First-principles data

Calculations on a neutral O interstitial in PbCd2Te3 (Cm) (36-atom cell) with mTASK yield a calculated max. energy gap near EF of 1.962 eV and a calculated gap between the highest occupied and lowest unoccupied levels of 1.962 eV.
Calculations on the (100) surface of Ta8Pd (I4/mmm) (4.8 Å film) with LDA (remark: doubtful) yield a D(E) averaged from about 0.2 eV below to about 0.2 eV above EF of 1.017 states/eV per atom.
With GGA-PBEsol, we obtain for neutral v_Si (site 5 of 6) in triclinic ordered Sn₀.₂₅Si₀.₇₅ (P1) (32-atom simulation cell, Si-rich chemical potentials) a formation energy of 2.11 eV.
With EAM (force field), we obtain for rhombohedral Ni₆Pt (R3̄) a volume per atom of 11.1 Å3/atom.
Calculations on a neutral Cl vacancy in CsClF2 (Pnnm) (32-atom cell) with r2SCAN+D3(BJ) yield a calculated max. energy gap near EF of 3.779 eV and a calculated gap between the highest occupied and lowest unoccupied levels of 0.000 eV.
Calculations on monoclinic PbP₂O₆ (P2₁/c) with DD-r2SCANH yield a calculated max. energy gap near EF of 7.523 eV and a calculated gap between the highest occupied and lowest unoccupied levels of 7.523 eV.
With TASK, we obtain for C_S (site 2 of 3) in wurtz-stannite CdCu₂SiS₄ (1 in every 16 substituted) a calculated max. energy gap near EF of 2.177 eV and a calculated gap between the highest occupied and lowest unoccupied levels of 0.000 eV. In the lab, undoped CdCu2SiS4 (orthorhombic, Pmn21) shows a band gap of 2.45 eV.
Calculations on rhombohedral Pt₃Y₈PSe₄ (R3̄m) with HSE yield a D(E) averaged from about 0.4 eV below to about 0.4 eV above EF of 0.530 states/eV per atom.
With HSE, we obtain for tetragonal La₂Sb (P4/nmm) (remark: doubtful: it includes the strain energy of another functional's geometry) an E_form of -1.04 eV atom⁻¹. Experiment gives La2Sb (I4/mmm) a formation enthalpy of -1.015 eV/atom (300 K, direct-reaction isoperibol calorimetry).
With GGA-PBEsol, we obtain for a (001) film of BiAlO3 (about 10 Å thick (on the ordered crystal's own axes), with Y for the outermost Bi) a calculated direct band gap of 3.121 eV.
With GGA-PBEsol, we obtain for cubic ZnPtIrMg (F4̄3m) a D(E) averaged from about 0.4 eV below to about 0.4 eV above EF of 0.295 states/eV per atom.
With HSE03, we obtain for Ti substituting for Ni (site 1 of 2) in La4Ni3O8 (I4/mmm) (1 in 6) a D(E) averaged from about 0.4 eV below to about 0.4 eV above EF of 0.026 states/eV per atom, a spin polarization near EF of 53.83 %, a net spin magnetic moment per cell of 6 Bohr magnetons and a largest atomic spin magnetic moment of 1.286 Bohr magnetons.
Calculations on Pb_Sb in tetragonal SnPt₅Sb (P4/mmm) (1 in every 4 substituted) with GGA-PBEsol yield an energy of substitution of 0.83 eV.
With r2SCAN+rVV10, we obtain for neutral Ge_Sn in tetragonal Sn₂AgGeAs₄ (I4̄2m) (calculated in a cell of 32 atoms) a D(E) averaged from about 0.4 eV below to about 0.4 eV above EF of 0.319 states/eV per atom.
With MS-PBEl, we obtain for cubic Ni₄IrTa (F4̄3m) an E_form of -0.30 eV atom⁻¹.
With HSE, we obtain for neutral v_Rb in tetragonal RbCl₂ (I4/mmm) (30-atom simulation cell, Rb-rich chemical potentials) (remark: doubtful: it includes the strain energy of another functional's geometry) a formation energy of 5.62 eV.